Computed values

rhombohedral IrAl3 (No. 166), -0.8% uniaxial strain along [1-100] by DFT (PBEsol) => volume 15.0 Å³/atom
monoclinic Mg2GeSnO6 (No. 9), +1% biaxial strain in the (100) plane by DFT (r2SCAN) => longest distance from Ge to its first shell of neighbours 1.807 Å, strain normal to the (100) plane -0.636 %
tetragonal GeSc2S2Te2 (No. 119) by PET-OMat-S (machine-learned potential) => lowest optical phonon at the zone centre (negative if imaginary) -167.1 cm⁻¹
pyrite-type zinc diselenide, -3% uniaxial strain along [110] by HSE06@PBE => calculated smallest direct gap 1.629 eV
tetragonal Ca2LaCP (No. 99), at 6 GPa by DFT (LDA) => density of states within about 0.2 eV of the Fermi level 0.313 states/eV per atom
monoclinic GeSi3O8 (No. 5), +1.6% uniaxial strain along [010] by HSE06@PBE => calculated smallest direct gap 6.810 eV
orthorhombic titanium monosilicide (No. 65), +2% uniaxial strain along [100] by DFT (PBE) => longest distance from Ti to its first shell of neighbours 2.806 Å, mean transverse strain -0.866 %
ScZnTl (P63/mmc) by DFT (PBEsol) => density of states within about 0.2 eV of the Fermi level 0.718 states/eV per atom
tetragonal BaTiO3 (P4mm), at 4 GPa by PET-OMAD-S (machine-learned potential) (remark: without LO-TO splitting) => highest zone-center phonon 498 cm-1 [lab value: BaTiO3 (P4mm) at ambient pressure: highest zone-centre phonon 515 cm⁻¹ (single crystal, Raman)]
monoclinic KLaSiS4 (No. 11) by DFT (r2SCAN) => electron effective mass 1.69 m_e
InAlAsSb (Pmm2), +1.5% biaxial strain in the (100) plane by DFT (PBE) (remark: without LO-TO splitting) => highest zone-center phonon 310 cm-1
AuAg4 (R-3m) by SCAN => density of states within about 0.2 eV of the Fermi level 0.246 states/eV per atom
tetragonal LiSrGaP2 (No. 119), +2% uniaxial strain along [110] by SevenNet-l3i5 (machine-learned potential) => lowest optical phonon at the zone centre (negative if imaginary) 30.72 cm⁻¹
Ba2GeO4 (Pnma), on the lattice of Ba2SiO4 by DFT (PBEsol) => mean distance to the nearest neighbour 1.985 Å, mean distance from the Ge site to its 4 nearest neighbours 1.757 Å
hexagonal ZnSn3 (No. 194) by SevenNet-l3i5 (machine-learned potential) => formation energy 0.11 eV/atom
InS (C2/m), +1% biaxial strain in the (010) plane by hybrid DFT (HSE06) => calculated smallest direct gap 1.992 eV [lab value: unstrained InS (Pnnm): smallest direct gap 2.44 eV (single crystal, 300 K, optical measurements)]
TiSSe, 2D sheet by PW91 => ionization potential 6.34 eV
OsSb2 (Pnnm) by DFT (r2SCAN) => calculated band gap 0.52 eV [lab value: optical gap 0.21 eV (at 298 K, by diffuse reflectance)]
fluorite-type magnesium fluoride by rev-vdW-DF2 => volume 10.2 Å³/atom [lab value: MgF2 (P42/mnm): volume 10.87 Å³/atom (diffraction)]
tetragonal K2ClBr (No. 123), at 1.5 GPa by RPBE => volume 34.9 Å³/atom
trigonal RuTiCN (No. 156) by DFT (PBE) (remark: doubtful: it includes the strain energy of another functional's geometry) => formation energy -0.51 eV/atom
CaF2-type platinum dialuminide, +2% biaxial strain in the (001) plane by RPBE => volume 18.3 Å³/atom [lab value: unstrained PtAl2 (Fm-3m): volume 17.20 Å³/atom (diffraction)]
Pb2ZrTiO6 (P4mm) by DFT (LDA) => volume 13.1 Å³/atom
tetragonal MgCuO2 (No. 99) by DFT (LDA) (remark: doubtful: it includes the strain energy of another functional's geometry) => formation energy -1.43 eV/atom
orthorhombic HfTiSi2 (No. 65) by vdW-DF-cx (remark: doubtful) => mean Fermi velocity 3.884 10⁵ m/s
rhombohedral HgMgC2O6 (No. 148) by MACE-MPA-0 (machine-learned potential) => lowest optical phonon at the zone centre (negative if imaginary) 101.5 cm⁻¹
tetragonal Cd2ZnTe3 (No. 119) by AM05 => calculated smallest direct gap 0.777 eV
cubic cesium fluorosilicate (No. 225), -2% uniaxial strain along [111] by DFT (PBEsol) => static dielectric constant 5.6
bismuth chloride, 2D sheet by PET-OMat-S (machine-learned potential) => lowest optical phonon at the zone centre (negative if imaginary) 40.31 cm⁻¹
hexagonal In4Se3S (No. 187) by optB88-vdW => volume 30.0 Å³/atom
V2MoReSeS7, 2D sheet, on the lattice of W2MoReSeS7 by DFT (r2SCAN) => largest spin moment on one atom 0.693 μB
CaCu5-type lanthanum pentanickel, -1.6% biaxial strain in the (0001) plane by DFT (PBEsol) => strain normal to the (0001) plane 1.160 %